Simulation summary

[DFT (PBEsol)] AlInPSb (R3m), (11-20) slab, t_film = 6.3 Å: ionization energy = 5.0 eV
[DFT (PBE)] Hf2Ti7 (Amm2), (010) slab, t_film = 20.4 Å (remark: doubtful: it includes the strain energy of another functional's geometry): γ_surf = 2.1 J m-2
[DFT-LDA] MgO2Zn (Pmc21), (010) slab, t_film = 11.4 Å (remark: doubtful: it includes the strain energy of another functional's geometry): γ_surf = 1.2 J m-2
[DFT (PBE)] willemite-II silicon nitride, neutral interstitial O (O_{i}), N-rich case, periodic cell with 56 atoms (remark: doubtful: it includes the strain energy of another functional's geometry): E_form = 2.2 eV
[vdW-DF2] hafnium ditelluride (P-3m1), neutral interstitial Hf (Hf_{i}), in-plane strain: +1.2% biaxial, plane: (0001), cell size: 27 atoms, μ_Te at the Te-rich limit (remark: doubtful: it includes the strain energy of another functional's geometry): E_form = 3.4 eV
[DFT (PBEsol)] vanadium dioxide (Pnma), (001) slab, t_film = 12.6 Å: maximum local spin moment = 1.124 μ_B
[PBE0] bismuth oxyselenide (I4/mmm), (100) slab, t_film = 7.7 Å: electron affinity χ = 2.8 eV
[DFT (PBEsol)] Si2TiZr (Pm), substitutional Ta impurity at the Ti site (Ta_{Ti}) (site 3 of 4), 12.5% Ta doping (remark: doubtful: the average over energy may be far from the value at the Fermi level itself, and can even change the other way): density of states N(E) averaged over approximately E_F ± 0.4 eV = 0.366 states/eV per atom
[WC] antifluorite Mg2Ge (Fm-3m), (111) surface, 14.7 Å film: ionization energy = 3.3 eV
[rev-vdW-DF2] NiP2Se6Sn (C2): formation energy = -0.1 eV atom⁻¹
[r2SCAN+rVV10] C3GeTi4 (P-43m), substitutional Sb impurity at the Ge site (Sb_{Ge}), 1 out of 4: computed E_gap (HOMO-LUMO) = 0.000 eV
[Stillinger-Weber (force field)] zinc-blende HgSe (F-43m): bulk modulus B_0 = 52 GPa [experiment: bulk modulus = 51.66 GPa (ultrasonic elastic constants)]
[DFT (PBE)] FeO3Sc (R32), neutral Sc vacancy (V_{Sc}), 40-atom host supercell, chemical potentials taken from the elemental phases (remark: doubtful: it includes the strain energy of another functional's geometry): E_form = 8.4 eV
[HSE06@PBE] MgS5Zn4 (Imm2), (100) slab, t_film = 7.6 Å: electron affinity χ = 3.2 eV
[PET-OMAD-S (machine-learned potential)] In2PSb (R3m): elastic stiffness constant C44 = 17.81 GPa, VRH Poisson's ratio = 0.317, Vickers hardness (empirical model) = 3.134 GPa, polycrystalline longitudinal elastic wave velocity v_l = 3.810 km/s, polycrystalline transverse sound velocity = 1.973 km/s, Debye temperature from elastic constants = 212.2 K
[PET-OMat-S (machine-learned potential)] Na6ZnSe3S (P63mc): volume = 24 Å³ per atom
[DFT (r2SCAN)] GeNi3PtSi3 (Pm), substitutional Pd impurity at the Ni site (Pd_{Ni}) (next to 2 Ge, 4 Ni and 4 Si), 8.33% Pd doping: density of states N(E) averaged over approximately E_F ± 0.4 eV = 0.279 states/eV per atom
[DFT (PBEsol)] Si6Ta2Ti (C222), (001) slab, t_film = 13.1 Å: γ_surf = 2.6 J m-2
[SevenNet-0 (machine-learned potential)] pyrite-type germanium dioxide, neutral interstitial O (O_{i}), O-rich case, periodic cell with 24 atoms: E_form = 2.7 eV
[DFT (PBEsol)] BaCl4Sr (P4/mmm), (101) slab, t_film = 12.3 Å: electron affinity χ = 2.0 eV
[DFT (PBEsol)] WTeO6 (R-3), (10-10) surface, 4.4 Å film: computed lowest direct band-gap energy E_dir = 1.153 eV
[MACE-MPA-0 (machine-learned potential)] Ag3Co (Pm-3m): bulk modulus B_0 = 100 GPa
[PBE+D3(BJ)] ClPPbTa (P3m1), two-dimensional structure, 3 monolayers (remark: doubtful): E_vac − E_F = 3.8 eV
[rVV10] zirconium nitride (P63/mmc), (10-10) slab, t_film = 8.2 Å (remark: doubtful: it includes the strain energy of another functional's geometry): γ_surf = 2.3 J m-2